Calculated properties

HfZr2TiS8 (P-4m2)
functional: HSE06
calculated smallest valence-to-conduction band gap at the same k-point: 1.230 eV

BaPbOS (R3m), -1% [0001] uniaxial strain
functional: WC
calculated smallest valence-to-conduction band gap at the same k-point: 1.821 eV

WSiGe (P3212), +0.75% [0001] uniaxial strain
functional: PBE0
calculated smallest valence-to-conduction band gap at the same k-point: 1.599 eV

Na4SiO4 (P-1), -2% [010] uniaxial strain
functional: PBE+D3
calculated smallest valence-to-conduction band gap at the same k-point: 3.309 eV

lithium niobium bismuth oxide Li2NbBiO6 (R3), biaxial ε_∥ = -1%, (0001) plane
functional: HSE06@PBE
calculated smallest valence-to-conduction band gap at the same k-point: 3.059 eV

ZrOSe (F-43m)
functional: HSE06@PBE
calculated smallest valence-to-conduction band gap at the same k-point: 2.592 eV

BN (Fmm2), -1% [001] uniaxial strain
functional: HSE06@PBE
calculated smallest valence-to-conduction band gap at the same k-point: 5.952 eV
experiment: BN (hexagonal (layered), P63/mmc): smallest direct gap 6.42 eV (film, 300 K, photocurrent excitation spectroscopy)

ordered SnS1.25Se0.75 (P3m1), biaxial ε_∥ = +3%, (0001) plane
functional: HSE03
calculated smallest valence-to-conduction band gap at the same k-point: 1.231 eV
experiment: unstrained SnS1.25Se0.75 (alloy, P-3m1): optical gap 1.71 eV (300 K, piezoreflectance)

lanthanum gallium yttrium oxide La2GaYO6 (R-3)
functional: r²SCAN
calculated smallest valence-to-conduction band gap at the same k-point: 4.904 eV

wurtzite AlSb (P63mc), +1.2% biaxial strain in the (11-20) plane
functional: HSE06@PBE
calculated smallest valence-to-conduction band gap at the same k-point: 1.457 eV
experiment: unstrained AlSb (phase not stated): smallest direct gap 2.2 eV (77 K)

Cu2BiSbS4 (P21/m)
functional: PBE0
calculated smallest valence-to-conduction band gap at the same k-point: 2.222 eV

ordered Cd0.25Zn0.75O (P3m1), +1.5% biaxial strain parallel to (0001), zero out-of-plane strain
functional: HSE06@PBE
calculated smallest valence-to-conduction band gap at the same k-point: 1.719 eV
experiment: Cd0.25Zn0.75O (alloy, P63mc): band gap 2.46 eV (film, near-band-edge luminescence)